Computed values

## HfSnS2Se2 (P3m1), -1.5% biaxial strain in the (0001) plane
r2SCAN+rVV10 results
average volume per atom: 23.7 Å^3/atom

## BiPdLaSb (P4/nmm, tetragonal), with the lattice vectors of LaAgBiSb
DFT-PBE results
minimum optical phonon frequency ω_min at the Γ point (imaginary modes negative): 34.20 1/cm

## SnTaCa2O6 (P4/mmm, tetragonal), external pressure of 2.5 GPa
DFT (LDA) results
computed bandgap energy: 0.00 eV

## CaC2 (I4/mmm, tetragonal)
DFT-r2SCAN results
computed bandgap energy: 1.51 eV

## Cu2InAlSe4 (P-3m1)
PBEsol+D3 results
computed bandgap energy: 0.64 eV

## In2AlGa3N6 (P31m, trigonal), +1.5% strain applied along the [1-100] axis
DFT-r2SCAN results
unit-cell parameter a: 5.756 Å
length of lattice vector c: 5.314 Å
volumetric mass density: 6.048 g cm⁻³
average nearest-neighbor distance: 1.951 Å
minimum first-shell distance around Ga: 1.940 Å
longest Ga–neighbour distance in the first coordination sphere: 2.011 Å

## PtSi (Pmmn, orthorhombic)
BLYP results
DOS near EF (about ±0.2 eV): 0.139 states/eV per atom

## Ga2InBN4 (Cm, monoclinic), external pressure of 10 GPa
PBE+D3(BJ) results
directionally averaged hole effective mass (harmonic mean): 0.493 m_e

## BiSbSeTe2, sheet
DFT-HSE06 results
computed bandgap energy: 1.19 eV

## rutile GeO2 (P42/mnm), -0.5% biaxial strain in the (001) plane
DFT-PBEsol results
ε⊥ (normal to the (001) plane): 0.323 %

## TiBaS3 (R3m, rhombohedral)
SCAN results
minimum optical phonon frequency ω_min at the Γ point (imaginary modes negative): 88.58 1/cm

## PbGeP2 (I-42d)
DFT-PBEsol results
volumetric mass density: 6.173 g cm⁻³
average nearest-neighbor distance: 2.475 Å
unit-cell parameter a: 6.786 Å
length of lattice vector c: 7.986 Å
average nearest-neighbor distance at the 4-coordinate Pb site: 2.913 Å

## C1b MnNiSb
WC results
DOS near EF (about ±0.2 eV): 0.243 states/eV per atom
mean magnitude of the group velocity on the Fermi surface: 8.106 10⁵ m/s
spin polarisation in the vicinity of the Fermi level: 96.52 %
highest spin moment of any atom: 3.557 Bohr magnetons
experiment: ordered moment = 3.85 μB (half-Heusler, for Mn, spin moment only, XMCD sum rules)

## NbSr2InO6 (P4/mmm, tetragonal)
SevenNet-0 (machine-learned potential) results
average volume per atom: 14.3 Å^3/atom
experiment: NbSr2InO6 (P21/c): volume = 13.36 Å³/atom (diffraction)

## ZrCaO3 (I4/mcm, tetragonal)
MACE-MPA-0+D3(BJ) (machine-learned potential) results
remark: without LO-TO splitting
highest Γ-point phonon frequency: 810 1/cm

## Ga2Sb2PAs3 (Cm)
PET-OMat-S (machine-learned potential) results
minimum optical phonon frequency ω_min at the Γ point (imaginary modes negative): 40.18 1/cm

## Al6Se5S, sheet, +0.5% biaxial strain in its plane
LAK results
conduction band minimum below the vacuum level: 3.59 eV

## NiPdFe2B2 (Fmm2, orthorhombic)
revPBE results
computed bandgap energy: 0.00 eV

## NbZr2Te6 (C2/m)
DFT-PBEsol results
ΔEf: -0.73 eV atom⁻¹

## RuZrSr2O6 (P4/mmm, tetragonal), initial symmetry P4/mmm
DFT-PBE results
N(EF): 0.264 states/eV per atom
spin polarisation in the vicinity of the Fermi level: -80.79 %
highest spin moment of any atom: 1.097 Bohr magnetons

## Ga5In2As2Sb5 (Cm, monoclinic), ε_biax = -0.5% in the (100) plane
DFT-PBEsol results
unit-cell parameter a: 18.78 Å
lattice parameter b: 4.295 Å
length of lattice vector c: 10.52 Å
volumetric mass density: 5.628 g cm⁻³
average nearest-neighbor distance: 2.579 Å
minimum first-shell distance around Ga: 2.465 Å

## Cr2Si (P-3m1, trigonal)
PET-OMat-S (machine-learned potential) results
remark: without LO-TO splitting
highest Γ-point phonon frequency: 366 1/cm

## Pb3SnSe2Te2 (C2/m, monoclinic)
DFT-r2SCAN results
computed bandgap energy: 0.56 eV

## InScYN3 (P-3m1, trigonal), ε_biax = +2% in the (0001) plane
PET-OMAD-S (machine-learned potential) results
strain energy per atom: 11.55 meV per atom
⟨σ∥⟩ (tension positive): 7.097 GPa

## alpha-MgSO4, -2.25% strain applied along the [010] axis
DFT-r2SCAN results
computed bandgap energy: 6.72 eV

## AgCuHg (Imma)
MACE-MPA-0 (machine-learned potential) results
minimum optical phonon frequency ω_min at the Γ point (imaginary modes negative): -41.10 1/cm

## NiCoGe2Si2 (R-3m, rhombohedral), +2.25% [1-100]/[0001] shear strain
DFT (LDA) results
DOS near EF (about ±0.2 eV): 0.204 states/eV per atom
strain energy per atom: 1.197 meV per atom
stress in shear: 1.282 GPa

## Hg5Se2Te3 (I-4m2)
PET-OMAD-S+D3(BJ) (machine-learned potential) results
average volume per atom: 31.1 Å^3/atom

## ordered MoSe1.5Te0.5 (P3m1, trigonal), ε = +1% along [11-20], all other strain components zero
vdW-DF-C09 results
remark: doubtful
electron effective mass: 0.57 m_e

## CdHg2STe2 (Imm2, orthorhombic)
Stillinger-Weber (force field) results
minimum optical phonon frequency ω_min at the Γ point (imaginary modes negative): 48.00 1/cm

## orthorhombic SiSe2 (Ibam, orthorhombic)
PBEsol+D3 results
remark: doubtful: it relaxed to a cell whose proportions differ from the given one's by over 8%
computed bandgap energy: 1.36 eV
experiment: SiSe2 (phase not stated): band gap = 2.4 eV

## AlCuFe2 (Pmmm, orthorhombic)
DFT-PBE results
remark: doubtful: it includes the strain energy of another functional's geometry
ΔEf: -0.09 eV atom⁻¹